Calculated properties

At the PBE+D3(BJ) level, VSeTe (space group P3m1) shows a V/N of 21.4 Å³/atom.
According to LDA, La₄Y₂O₉ (space group C2/m) (ε_biax = -0.8% in the (001) plane) has a strain energy per atom of 0.829 meV/atom and an avg. in-plane stress (+ = tension) of -1.099 GPa.
According to PET-MAD-S 1.6 (machine-learned potential), rock-salt SrSe (space group Fm-3m) (+3% biaxial strain in the (001) plane, other dimensions held) has a strain energy per atom of 18.38 meV/atom and an avg. in-plane stress (+ = tension) of 2.928 GPa.
At the SevenNet-0 (machine-learned potential) level, PtZnSb₂ (space group P3̄m1) shows a bulk elastic modulus of 67 GPa.
At the PBE level, a nanosheet of Sn₂S₃Te (constrained to the W₂S₃Te lattice) (remark: doubtful: the cells may differ in a second way, such as a distortion that only some of them made, so their differences needn't come from the stated change) shows a DOS near E_F (about ±0.2 eV) of 0.358 states/eV per atom.
At the LDA level, BaCaW₂O₈ (space group I4̄) (remark: doubtful) shows a hole effective mass (harmonic mean over directions) of 2.362 m_e.
At the PBE+D3(BJ) level, LiCH₃Se₃ (space group Pna2₁) shows a calculated energy gap of 1.88 eV.
At the PET-OMat-S (machine-learned potential) level, In₄ScAlAs₅N (space group P3m1) shows an E_f of -0.27 eV/atom.
At the PBEsol level, TiMoN₂ (space group P6₃/mmc) (at 12 GPa) (remark: without LO-TO splitting) shows a highest Γ-point phonon frequency of 662 cm⁻¹.
Experiment gives Mn3SnN (perovskite, Pm-3m) a saturation moment per atom of 0.396 μB (ferromagnetic, per Mn atom). According to PBE, Mn₃SnN (space group Pm3̄m) has a net magnetic moment μ of 0.59 μ_B/atom.
At the PET-OMAD-S+D3(BJ) (machine-learned potential) level, YGa₂Al₂N₅ (space group Cm) shows an E_f of -1.02 eV/atom.
At the PBEsol level, Cd₃S₂Se (space group Cm) shows a V/N of 25.9 Å³/atom.
At the GFN1-xTB (tight binding) level, Ga₃AlP₄ (space group Amm2) (ε_biax = +1% in the (001) plane) shows a strain energy per atom of 1.392 meV/atom and an avg. in-plane stress (+ = tension) of 1.008 GPa.
At the Stillinger-Weber (force field) level, CdZnS₂ (space group P3m1) (ε_biax = -3% in the (112̄0) plane) shows a lowest ω_opt(Γ) (< 0 if imaginary) of 113.7 cm⁻¹.
At the HSE06 level, AlB₃N₃Sb (space group Pmm2) shows a calculated energy gap of 0.00 eV.
In the lab, AuCu3 (Pm-3m) shows a formation enthalpy of -28.45 kJ/mol, or -0.07372 eV/atom (quoted from Orr). According to PBEsol, L12 AuCu₃ (space group Pm3̄m) has an E_f of -0.03 eV/atom.
At the PBE level, Ca₃SnS (space group Pm3̄m) shows a V/N of 30.0 Å³/atom.
According to SevenNet-l3i5 (machine-learned potential), Mg₂LaNbO₆ (space group Fm3̄m) has an E_f of -2.03 eV/atom.
According to PBE, half-Heusler DyPtBi (ε_biax = -2.25% in the (001) plane) has a density ρ of 12.35 g/cc, a ⟨d_NN⟩ of 2.916 Å, a shortest bond length from Dy to its first coordination sphere of 2.916 Å, a longest center-to-vertex distance in the Dy coordination polyhedron of 2.916 Å and a perpendicular strain ε_⊥ along the (001) normal of 2.392 %.
In experiments on FeS2 (Pnnm), the volume is 13.61 Å³/atom (diffraction). According to SevenNet-l3i5 (machine-learned potential), marcasite iron disulphide (space group Pnnm) has a V/N of 13.6 Å³/atom.
According to PBE0@PBE, hafnium zirconate (HfZrO₄) (space group P2₁/c) has a calculated energy gap of 6.44 eV.
At the LDA level, Ga₅Al₃N₈ (space group Cm) (ε_biax = +2.4% in the (001) plane) shows an electron band mass of 0.21 m_e.
At the PBE level, Pb₂NiMoO₆ (space group Fm3̄m) shows a net magnetic moment μ of 0.20 μ_B/atom.
According to PBEsol, MgSc₂SnO₆ (space group Imm2) has an E_f of -2.75 eV/atom.
According to PW91, Sr2TlAsI2 (space group P-6m2) (+2.25% biaxial strain in the (0001) plane, other dimensions held) has a calculated energy gap of 0.44 eV.
At the PBE level, SnSi5C6 (space group P3m1) shows an electron band mass of 0.46 m_e.
At the PBE level, ScGaN2 (space group R-3m) shows a lowest ω_opt(Γ) (< 0 if imaginary) of 124.5 cm⁻¹ and an average ε_∞ of 9.085.
According to PBEsol, SnSi₂CGe₂ (space group Imm2) (+3% [001]/[100] shear strain) has a DOS near E_F (about ±0.2 eV) of 0.231 states/eV per atom, a strain energy per atom of 2.278 meV/atom and a τ_shear of 1.363 GPa.
At the Tersoff (force field) level, diamond-cubic germanium (space group Fd3̄m) (at 2.5 GPa) shows a H − H(R3̄) of -280.6 meV/atom.
According to r2SCAN+D3(BJ)-ATM, Hf3TiN2 (space group Cc) has a calculated energy gap of 0.00 eV.
According to PBEsol, Al₄PAs₃ (space group Pmm2) (+2.25% equibiaxial strain in (001), other strain components zero) (remark: doubtful) has an electron band mass of 0.32 m_e.
At the PBE level, MnFePtCo (space group P4mm) shows a net magnetic moment μ of 2.16 μ_B/atom.